Simulation summary

Crystal; Symmetry; Case; expt.; Method; Remark; Result
PtRhAl2; I4/mmm; -; -; PET-OMat-S (machine-learned potential); without LO-TO splitting; ω_max(Γ) 324 cm⁻¹
zircon-type ScVO4; I4_1/amd, no. 141; -; optical gap 3.49 eV (77 K, lowest band of the luminescence excitation spectrum); HSE06; -; computed lowest direct bandgap 4.174 eV
C2Br4S2; P2_1/c, no. 14; on the lattice of C2Cl4S2; -; HSE06+D3(BJ); without LO-TO splitting; ω_max(Γ) 857 cm⁻¹
monoclinic NiP2; C2/c; -; band gap 0.5 eV (monoclinic, polycrystal, thermal gap extrapolated to 0 K, resistivity vs temperature); HSEsol; -; computed energy gap 1.32 eV
LaIrPt; Imma, no. 74; -; -; HSEsol; -; volume 18.7 Å^3/atom
IrPtRh2; P2/m, no. 10; -; -; PBEsol; -; "density of states within about 0.4 eV of the Fermi energy 1.369 states/eV per atom; ω_max(Γ) of the simulation cell 236.6 cm⁻¹; mixing energy relative to IrRh and PtRh in the R-3m structure 27.46 meV per atom"
Nb2Cr3Mo; R-3m, no. 166; -; -; LDA; -; computed energy gap 0.00 eV
chalcopyrite CuGaTe2; -; -; band gap 1.24 eV (at about 300 K); DD-RSH-CAM; -; computed energy gap 1.46 eV
InAl4As4Sb; I-4m2, no. 119; -; -; r²SCAN; -; "lowest zone-center optical phonon frequency (negative if imaginary) 55.63 cm⁻¹; ε_∞ (isotropic average) 9.345; n_∞ (orientational average) 3.057"
Ba2RuCuN; P4/mmm, no. 123; -; -; HSE06; doubtful: it includes the strain energy of another functional's geometry; heat of formation -0.25 eV per atom
HfRu2Si2; I4/mmm, no. 139; -; -; HSE06; -; incompressibility 216 GPa
TaPtAl; I4mm, no. 107; -; -; RPA@r2SCAN; -; heat of formation -0.70 eV per atom
Ta7Cr; Cmmm; -; -; r2SCAN+rVV10; -; density of states within about 0.2 eV of the Fermi energy 1.218 states/eV per atom
BeZnSi2Bi4; I-4, no. 82; -; -; r²SCAN; -; "calculated density 6.942 g/cm³; average distance from each atom to its closest neighbor 2.603 Å; lattice parameter a 6.138 Å; c lattice constant 12.27 Å; Bi-site bond length averaged over the 4 nearest neighbours 2.659 Å"
YAgIn5; P4/mmm; -; -; r²SCAN; -; heat of formation -0.29 eV per atom
SnZnSe2; R3m, no. 160; at 1 GPa; -; rVV10; without LO-TO splitting; ω_max(Γ) 229 cm⁻¹